Simulation summary

[HISS] Mg2PbSiAs4 in #82: volume = 25.8 Å³ per atom
[HSE06] YbMg2Sb2 in #164: volume = 28.5 Å³ per atom [experiment: volume = 28.24 Å³/atom (diffraction)]
[vdW-DF2] Be2Zn3CdSe2Te4 in #5: volume = 28.2 Å³ per atom
[PBEsol] pyrite-type platinum diantimonide in #205, -1.5% biaxial strain in the (001) plane: volume = 22.0 Å³ per atom [experiment: unstrained PtSb2 (Pa-3): volume = 22.28 Å³/atom (diffraction)]
[MS-PBEl] zinc-blende beryllium sulfide in #216, -1.5% biaxial strain in the (001) plane: volume = 14.3 Å³ per atom
[GFN1-xTB (tight binding)] Sn3Ge2Si3 in #156, at 0.5 GPa: volume = 26.1 Å³ per atom
[MACE-MPA-0 (machine-learned potential)] Fe2AlSi in Fm-3m: volume = 10.8 Å³ per atom
[SevenNet-0 (machine-learned potential)] MgCd2ZnS4 in R3m: volume = 23.9 Å³ per atom
[SCAN] PtAg3 in #221, at 2 GPa: volume = 16.2 Å³ per atom
[LDA] Ni2Al in #36, at 2.5 GPa: volume = 11.0 Å³ per atom
[rVV10] GeBi2SeTe3 in #160: volume = 32.6 Å³ per atom
[HISS] TaVSn2 in #107: volume = 20.4 Å³ per atom